Formula & Space group & Case & Functional & Remark & Result & experimental value \\
\hline
Zr3Mo4CrN8 (zirconium molybdenum chromium nitride) & P3m1, #156 & +0.8% uniaxial strain along [0001] & PBEsol & doubtful & a-axis length 2.903 Å; c-axis lattice parameter 22.83 Å; D_calc 8.188 g/cm^3; average nearest-neighbor distance 2.171 Å; minimum first-shell distance around Mo 2.156 Å; longest Mo–X distance (X = first-shell neighbor) 2.200 Å & - \\
CdSnSe2 (cadmium tin selenide) & P-4m2, #115 & - & MACE-MPA-0 (machine-learned potential) & - & mean atomic volume 34.3 Å3/atom & - \\
perovskite ZrBaS3 & - & +1% biaxial strain in the (100) plane & r2SCAN & doubtful & mean electronic dielectric constant ε_∞ 6.619; n_∞ (orientational average) 2.573 & - \\
MnFe & P4/mmm & - & r2SCAN+rVV10 & doubtful & heat of formation 0.58 eV per atom & - \\
MoSnTe4 (molybdenum tin telluride) & P3m1, #156 & - & rVV10 & - & heat of formation 0.06 eV per atom & - \\
Ta-Mn-Al compound TaMn2Al & Fm-3m, #225 & - & r2SCAN & - & computed band gap E_g 0.00 eV & - \\
Pt-Fe compound Pt3Fe & Cmmm, #65 & +1.5% biaxial strain in the (001) plane & PBEsol & - & a-axis length 5.514 Å; b-axis length 7.822 Å; c-axis lattice parameter 2.711 Å; D_calc 18.21 g/cm^3; average nearest-neighbor distance 2.711 Å; minimum first-shell distance around Fe 2.711 Å & unstrained Pt3Fe (isoferroplatinum, Pm-3m): density 18.42 g/cm³ (calculated from X-ray cell) \\
Al-Cu compound Al3Cu & I4/mmm, #139 & - & r2SCAN & - & density of states at the Fermi energy 0.329 states/eV per atom; average electron speed at the Fermi level 13.14 10⁵ m/s & - \\
Ga3P2N & Cmc2_1, #36 & +2.4% uniaxial strain along [001] & vdW-DF-cx & - & directional harmonic mean hole mass ⟨1/m_h*⟩⁻¹ 0.270 m_0; E_strained − E_unstrained 6.095 meV per atom; applied uniaxial stress (σ > 0 for tension) 4.685 GPa & - \\
Nb4TiN5 (niobium titanium nitride) & I4/mmm, #139 & - & r2SCAN & doubtful & near-Fermi-level density of states (DOS, window half-width ≈ 0.2 eV) 0.420 states/eV per atom & - \\
MgHgZn2Te4 & P-4m2 & -1.5% uniaxial strain along [100] & PBE & - & mean atomic volume 32.3 Å3/atom & - \\
BSb & - & 2D sheet, +1.2% biaxial strain in its plane & revPBE & - & ionization potential (IP) 4.36 eV & - \\
ordered Mg0.75Zn0.25S & C2/m, #12 & -2.4% biaxial strain in the (010) plane & r2SCAN & - & a-axis length 11.81 Å; b-axis length 3.706 Å; c-axis lattice parameter 6.175 Å; D_calc 3.326 g/cm^3; average nearest-neighbor distance 2.512 Å; minimum first-shell distance around Zn 2.497 Å & - \\
Cs2ZrI6 & Fm-3m & - & r2SCAN & - & mean atomic volume 45.9 Å3/atom & - \\
NbS2 (niobium sulfide) & - & 2D sheet, +6% biaxial strain in its plane & revPBE & - & work function 6.11 eV & - \\
AlBN2 & P-4m2, #115 & +3.6% shear strain between [100] and [001] & PET-MAD-S 1.6+D3(BJ) (machine-learned potential) & - & lowest ω_opt(Γ) (< 0 if imaginary) 447.7 1/cm & - \\
ordered Ta0.5Nb0.5Si & R-3m, #166 & - & r2SCAN & - & heat of formation -0.14 eV per atom & - \\
corundum-type In2O3 & R-3c & -0.8% biaxial strain in the (0001) plane & PET-MAD-S 1.6 (machine-learned potential) & - & E_strained − E_unstrained 1.710 meV per atom; average in-plane normal stress (+ tensile, − compressive) -2.710 GPa & - \\
FeNiB2 (iron nickel boride) & Pmn2_1, #31 & - & PBEsol & doubtful & near-Fermi-level density of states (DOS, window half-width ≈ 0.2 eV) 0.369 states/eV per atom & - \\
ordered In0.5Al0.5P0.5Sb0.5 & Pmm2, #25 & -2% uniaxial strain along [001] & PBEsol & - & lowest ω_opt(Γ) (< 0 if imaginary) 60.96 1/cm & - \\
Ge5Se2Te3 & R-3m & - & TPSS & - & mean atomic volume 25.1 Å3/atom & - \\
Pt-Ag-Cu compound PtAgCu2 & P4/mmm, #123 & - & PBEsol & - & mean atomic volume 13.5 Å3/atom & - \\
ReWSTe3 & P3m1, #156 & - & optB88-vdW & - & near-Fermi-level density of states (DOS, window half-width ≈ 0.2 eV) 0.411 states/eV per atom & - \\
RbCs2AsBr6 & Fm-3m, #225 & - & r2SCAN & - & a-axis length 11.71 Å; D_calc 3.742 g/cm^3; average nearest-neighbor distance 3.003 Å; minimum first-shell distance around Br 2.645 Å; longest Br–X distance (X = first-shell neighbor) 2.645 Å & - \\
SrZrO3 & Pnma & -2% uniaxial strain along [010] & PET-OMat-S+D3(BJ) (machine-learned potential) & - & mean atomic volume 13.7 Å3/atom & unstrained SrZrO3 (Pnma): volume 13.79 Å³/atom (diffraction) \\
Hf4TiSe10 & - & sheet, +2% biaxial strain in its plane & PBEsol & - & computed band gap E_g 0.21 eV & - \\
ordered InP0.6As0.2Sb0.2 & R3m, #160 & - & PET-OMAD-S (machine-learned potential) & - & Θ_D (elastic) 241.7 K & - \\
rutile MoO2 & P4_2/mnm, #136 & - & LDA & doubtful: it includes the strain energy of another functional's geometry & heat of formation -2.13 eV per atom & formation enthalpy -130 kcal/mol (tetragonal, TiO2 type, 298 K) \\
GaTlSSe & - & 2D sheet & PBEsol & doubtful & ionization potential (IP) 5.65 eV & - \\
wurtzite InP & - & - & r2SCAN+D4 & - & lowest ω_opt(Γ) (< 0 if imaginary) 53.13 1/cm & - \\
Mo2N & I41/amd & -2% biaxial strain in the (001) plane & PBEsol & - & near-Fermi-level density of states (DOS, window half-width ≈ 0.2 eV) 0.658 states/eV per atom; E_strained − E_unstrained 18.27 meV per atom; average in-plane normal stress (+ tensile, − compressive) -13.07 GPa & - \\
In2GeSiO7 & C2/m, #12 & C2/m order with 100% unlike pairs & revPBE & - & energy per atom referenced to the Cm atomic arrangement 1.032 meV per atom & - \\